Calculated properties

formula & symmetry & system & method & remark & volume [Å³ per atom] & experiment \\
\hline
Bi$_2$CeLi$_3$ & P$\bar{3}$m1 & +1.5% biaxial strain parallel to (10$\bar{1}$0) & PBEsol & - & 23.5 & unstrained Bi2CeLi3 (P-3m1): volume = 23.63 Å³/atom (200 K, diffraction) \\
Rb$_{2}$Na$_{2}$SeTe & P4mm & - & r2SCAN+D3(BJ) & - & 33.3 & - \\
Ti4N2AsSb & P-6m2 & - & r2SCAN & - & 13.7 & - \\
NaLi$_{2}$BrI$_{2}$ & I4/mmm & external pressure of 3 GPa & PBEsol & - & 23.3 & - \\
LaHSe$_{2}$ & P2$_{1}$/m & - & r2SCAN+D3(BJ) & - & 24.7 & - \\
NaAsTe$_{2}$ & R$\bar{3}$m & - & mBEEF & - & 28.1 & - \\
GaNH$_{2}$ & R3m & - & PBEsol+D3 & - & 9.7 & - \\
AgAsO$_{3}$ & C2/m & - & r2SCAN-L & - & 12.4 & AgAsO3 (Pca21): volume = 13.57 Å³/atom (diffraction) \\
chalcopyrite ZGP & - & biaxially strained by +3.6% in the (001) plane & r2SCAN & - & 20.6 & unstrained ZnGeP2 (I-42d): volume = 20.05 Å³/atom (diffraction) \\
Mo4Pt3Cu & Cmm2 & - & PET-OMat-S (machine-learned potential) & - & 15.0 & - \\
GaS (gallium(II) sulfide) & R$\bar{3}$m & ε_[0001] = -0.5%, uniaxial & PET-OMat-S+D3(BJ) (machine-learned potential) & - & 21.4 & unstrained GaS (P63/mmc): volume = 21.57 Å³/atom (diffraction) \\
TiIr2Al & Fm-3m & - & PET-OMAD-S (machine-learned potential) & - & 14.1 & - \\
Mg$_{2}$CuAu$_{4}$ & I4/mmm & - & PET-OMat-S (machine-learned potential) & - & 18.2 & - \\
MgYZn$_{2}$ & Fm$\bar{3}$m & - & HSE06 & - & 20.0 & - \\
Ga3AlP3Sb & R3m & - & HISS & - & 22.0 & - \\
Zn$_{5}$HgO$_{6}$ & C2/m & - & BEEF-vdW & - & 11.3 & - \\
SnSe2 & R3m & - & r2SCAN+D3(BJ) & - & 25.0 & SnSe2 (P-3m1): volume = 25.74 Å³/atom (diffraction) \\
ordered PbGe$_{0.75}$Sn$_{0.25}$ & P3m1 & - & LDA & - & 31.7 & - \\
Ru$_{3}$Mo$_{3}$N$_{4}$ & P4mm & - & PBEsol & - & 11.0 & - \\
Sc2GeTe & P63/mmc & +3.6% uniaxial strain along [11-20] & r2SCAN & - & 23.8 & - \\
ordered Mg$_{0.5}$Zn$_{0.5}$Te & P$\bar{4}$m2 & biaxially strained by +1% in the (100) plane & PBEsol & - & 30.9 & - \\
Ba4SrTe5 & I4/mmm & - & PBEsol & - & 40.7 & - \\
Zr$_{2}$MoMg & P4/mmm & - & SevenNet-l3i5 (machine-learned potential) & doubtful: it relaxed to a cell whose proportions differ from the given one's by over 8% & 20.8 & - \\
CsBe$_{4}$P$_{3}$ & P4/mmm & - & PET-OMat-S (machine-learned potential) & - & 17.2 & - \\